{"compound": "InSbSe2", "space_group": "P3m1, trigonal", "system": "on the lattice of AuSbSe2", "method": "DFT-PBE", "calculated band gap Eg [eV]": 0.0}
{"compound": "ordered Hf0.5Zr0.5O2", "space_group": "I41/a, tetragonal", "method": "DFT-PBE", "calculated band gap Eg [eV]": 4.4}
{"compound": "Mg2CdZn3O6", "space_group": "R3", "method": "HSE03", "calculated band gap Eg [eV]": 2.7}
{"compound": "Si2GeO6", "space_group": "C2", "method": "DFT-PBEsol", "calculated band gap Eg [eV]": 4.7}
{"compound": "ordered InGa0.5Al0.5O3", "space_group": "P-6m2, hexagonal", "method": "HSE06@PBE", "calculated band gap Eg [eV]": 3.5}
{"compound": "2H-SnS2", "space_group": "P-3m1", "system": "-2.4% biaxial strain in the (0001) plane", "method": "GW (G0W0 from PBE)", "calculated band gap Eg [eV]": 2.2, "experimental value": "unstrained SnS2 (P-3m1): band gap = 2.17 eV"}
{"compound": "orthorhombic NiGe", "system": "-3.6% biaxial strain in the (001) plane", "method": "DFT-PBE", "calculated band gap Eg [eV]": 0.0}
{"compound": "rock-salt BaSe", "system": "+0.75% biaxial strain in the (001) plane", "method": "GW (G0W0 from PBE)", "calculated band gap Eg [eV]": 3.0, "experimental value": "unstrained BaSe (Fm-3m): band gap = 3.6 eV"}
{"compound": "TiTaSi4", "space_group": "F222", "system": "+2% biaxial strain in the (010) plane, other dimensions held", "method": "DFT-r2SCAN", "calculated band gap Eg [eV]": 0.0}
{"compound": "BaTiO3", "space_group": "Amm2", "method": "GW (G0W0 from PBE)", "calculated band gap Eg [eV]": 3.7, "experimental value": "BaTiO3 (tetragonal perovskite): band gap = 3.2 eV (approximate value)"}
{"compound": "ScInO3", "space_group": "P63/mmc, hexagonal", "system": "at 1.5 GPa", "method": "DFT-PBEsol", "calculated band gap Eg [eV]": 2.1}
{"compound": "MgZn", "space_group": "Fd-3m", "method": "DFT-r2SCAN", "calculated band gap Eg [eV]": 0.0, "experimental value": "MgZn (oP4 (AuCd type), Pmma): band gap = 0 eV (a metal, no gap)"}
{"compound": "TaW3Ag", "space_group": "Cm, monoclinic", "system": "-2% uniaxial strain along [001]", "method": "DFT-PBEsol", "calculated band gap Eg [eV]": 0.0}
{"compound": "CdZn5O6", "space_group": "Cm, monoclinic", "system": "+2.4% biaxial strain in the (100) plane", "method": "PBE0@PBE", "calculated band gap Eg [eV]": 2.7}
{"compound": "In3GaPAs3", "space_group": "Pmm2", "system": "+1.5% uniaxial strain along [100]", "method": "LAK", "calculated band gap Eg [eV]": 0.5}
{"compound": "ordered Sn0.5Ge0.5", "space_group": "P3m1, trigonal", "method": "AM05", "calculated band gap Eg [eV]": 0.0}
{"compound": "rutile NiF2", "method": "DFT-PBEsol", "calculated band gap Eg [eV]": 1.1, "experimental value": "band gap = 9.0 eV"}
{"compound": "Al3NPAs", "space_group": "P3m1, trigonal", "system": "+2.4% uniaxial strain along [0001]", "method": "DFT-HSE06", "calculated band gap Eg [eV]": 0.0}
{"compound": "ordered GeS0.5Se0.25Te0.25", "space_group": "Pm, monoclinic", "method": "GW (G0W0 from PBE)", "calculated band gap Eg [eV]": 0.9}
{"compound": "Cs2RbYF6", "space_group": "Fm-3m, cubic", "method": "PBE0@PBE", "calculated band gap Eg [eV]": 9.5}
{"compound": "CaPbPt3O8", "space_group": "R3m, rhombohedral", "method": "TPSS", "calculated band gap Eg [eV]": 0.5}
{"compound": "Cd3Be3SSe5", "space_group": "P3m1, trigonal", "system": "-4.5% biaxial strain in the (0001) plane", "method": "HSE06@PBE", "calculated band gap Eg [eV]": 1.1}
{"compound": "ordered K0.25Cs0.75Br0.25I0.25Cl0.5", "space_group": "P4/mmm, tetragonal", "system": "+3% shear strain between [001] and [100]", "method": "HSE06@PBE", "calculated band gap Eg [eV]": 5.1}
{"compound": "ordered Ga0.5Al1.5O3", "space_group": "R-3, rhombohedral", "method": "optB88-vdW", "calculated band gap Eg [eV]": 4.8, "experimental value": "Ga0.5Al1.5O3 (alloy, R-3c): band gap = 7.88 eV (film, XPS energy-loss onset)"}